W$_{2}$MoCo$_{2}$Ni$_{7}$ intermetallic (C2/m, monoclinic) (under biaxial strain of -4.5% in the (010) plane, other dimensions fixed) was studied in EAM (force field), where its elastic strain energy equals 68.51 meV per atom and its average in-plane normal stress (+ tensile, − compressive) equals -22.34 GPa.
Na2BeGeP2 (P3m1) was studied in DFT-HSE06, where its calculated band gap equals 1.8 eV.
LaPbO2Br (I4mm) was studied in SevenNet-l3i5+D3(BJ) (machine-learned potential), where its atomic volume equals 22 Å^3/atom.
TiTe$_{3}$Se (Ama2, orthorhombic) was studied in DFT-HSE06, where its DOS within ~0.2 eV of E$_{F}$ equals 0.125 states/eV per atom, its isotropic shear modulus μ (Hill approximation) equals 25.95 GPa, its VRH Young's modulus equals 62.76 GPa, its isotropic Poisson ratio (VRH) equals 0.209, its isotropic aggregate V$_{P}$ equals 3.397 km s⁻¹ and its transverse elastic wave velocity in the polycrystal equals 2.060 km s⁻¹.
Within CHGNet 0.3.0 (machine-learned potential), Ti (Fm-3m) is found to have an atomic volume of 17 Å^3/atom. When Ti (P63/mmc) is measured, the volume is 17.66 Å³/atom (diffraction).
Within HISS, Pd$_{3}$PtNi$_{6}$ intermetallic (Cm, monoclinic) (Cm site ordering, fraction of unlike pairs = 36%) is found to have a DOS within ~0.4 eV of E$_{F}$ of 0.256 states/eV per atom, a spin polarization around the Fermi energy of -20.60 % and a largest single-site spin moment (m$_{max}$) of 1.387 μ_B.
Within DFT-PBEsol, Cs$_{2}$TaOI$_{5}$ (I4mm, tetragonal) is found to have a hole eff. mass (directional harmonic avg.) of 0.725 m0.
Fe$_{2}$Pt$_{7}$ intermetallic (P$\bar{3}$1m, trigonal) (uniaxial strain ∥ [0001]: +1.5%) was studied in DFT-PBEsol, where its atomic volume equals 15 Å^3/atom.
Within r2SCAN+D3(BJ), C$_{6}$H$_{16}$ClN (P31c, trigonal) (remark: doubtful: two programs disagree under rVV10) is found to have a lattice constant c of 6.916 angstrom. Experimentally, it has a = 8.254, c = 6.996 Å (120 K, diffraction).
Within PET-OMat-S (machine-learned potential), CeRuCo (Imma) is found to have a lowest optical phonon frequency at Γ (imaginary shown as negative) of 27.32 cm^-1.
copper gold germanide (Cu$_{2}$Au$_{3}$Ge) (Cmmm, orthorhombic) (cell parameters taken from Cu$_{2}$Au$_{3}$Sn) was studied in DFT-HSE06, where its calculated band gap equals 0.0 eV.
Within DFT-r2SCAN, MgPb$_{5}$Se$_{2}$Te$_{4}$ (P3m1, trigonal) is found to have a single-crystal elastic constant C44 of 10.45 GPa.
Within WC+SOC, K2MoF6 (P-3m1) is found to have a magnetic moment of 0.2 μB per atom.
Within r2SCAN+SOC, lead tin cadmium selenide (PbSnCdSe$_{3}$) (I4mm, tetragonal) is found to have a DOS within ~0.2 eV of E$_{F}$ of 0.052 states/eV per atom.
Within HSEsol+SOC, PbGeSi (P-3m1) (+2.4% biaxial strain in the (0001) plane) is found to have a calculated band gap of 0.0 eV.
Within DFT-PBEsol, magnesium cobalt silicide (Mg$_{2}$Co$_{2}$Si) (P4/mbm, tetragonal) (cell parameters taken from Mg$_{2}$Co$_{2}$Ge) is found to have a K$_{0}$ of 99 GPa.